We ran GFN1-xTB (tight binding) on Sn4SiCGe4 (P1) (-1% biaxial strain in the (001) plane) and found that its volume is 22.9 Å³/atom.

We ran DFT-PBEsol on monoclinic Ca1 Ge2 O7 Ti1 (C2) (+1% equibiaxial strain in (001), other strain components zero) and found that its E$_{strain}$ is 1.907 meV/atom and its mean biaxial stress (tension positive) is 2.818 GPa.

We ran GFN1-xTB (tight binding) on beta-silicon nitride and found that its directionally averaged hole effective mass (harmonic mean) is 1.693 m0.

We ran DFT (r2SCAN) on orthorhombic Al1 N1 Zr3 (Cmcm) (ε_[010] = +2%, uniaxial) and found that its unit-cell parameter a is 3.356 Å, its length of lattice vector b is 11.78 Å, its unit-cell parameter c is 8.939 Å, its density is 5.915 g/cm3, its average nearest-neighbour interatomic distance is 2.400 Å and its shortest N–neighbor distance in the first coordination shell is 2.270 Å. In the lab, Al1 N1 Zr3 (Cmcm) shows a = 3.369, b = 11.498, c = 8.982 Å (single crystal, single-crystal X-ray diffraction, on the paper's own axes).

When tetragonal C1 Cd1 Ni2 Ru1 (P4/mmm) (ε_[100] = +4.5%, uniaxial) is calculated with DFT (r2SCAN), the computed E$_{gap}$ is 0.00 eV.

When tetragonal Cu14 Ge1 Mn1 (P4/mmm) is calculated with DFT-PBEsol, the stiffness matrix element C13 is 142.5 GPa, the stiffness matrix element C33 is 191.5 GPa, the stiffness matrix element C44 is 82.53 GPa, the maximum local spin moment is 3.630 μB, the Poisson's ratio (Voigt–Reuss–Hill average) is 0.357 and the longitudinal wave velocity of the polycrystalline aggregate is 4.996 km/s.

We ran hybrid DFT (HSE06) on trigonal Ge1 Si4 Sn1 (P-3m1) (remark: doubtful) and found that its computed E$_{gap}$ is 0.29 eV.

We ran hybrid DFT (HSE06) on Zn4Sn3SiP8 (C2) (+1.2% biaxial strain in the (001) plane) and found that its unit-cell parameter a is 8.010 Å, its length of lattice vector b is 11.26 Å, its unit-cell parameter c is 7.867 Å, its density is 4.184 g/cm3, its average nearest-neighbour interatomic distance is 2.376 Å and its shortest Sn–neighbor distance in the first coordination shell is 2.492 Å.

We ran DFT (r2SCAN) on rhombohedral La6 O12 U1 (R-3) ((0001) plane strained biaxially by +1%) and found that its computed E$_{gap}$ is 2.22 eV.

We ran DFT (r2SCAN) on tetragonal Pt2 Y1 Zr1 (P4/mmm) and found that its bulk modulus B is 135 GPa.

We ran PET-OMat-S (machine-learned potential) on orthorhombic Nb1 P1 V2 (Cmcm) (-3% equibiaxial strain in (001), other strain components zero) and found that its E$_{strain}$ is 38.39 meV/atom and its mean biaxial stress (tension positive) is -15.60 GPa.

When tetragonal O2 Rb5 Rh1 Te1 (P4/mmm) is calculated with DFT (r2SCAN), the polycrystalline shear modulus in the Voigt-Reuss-Hill approximation is 10.53 GPa, the Young's modulus (Voigt–Reuss–Hill average) is 27.18 GPa, the stiffness matrix element C11 is 38.61 GPa, the stiffness matrix element C12 is 8.19 GPa, the stiffness matrix element C13 is 13.33 GPa and the stiffness matrix element C33 is 51.47 GPa.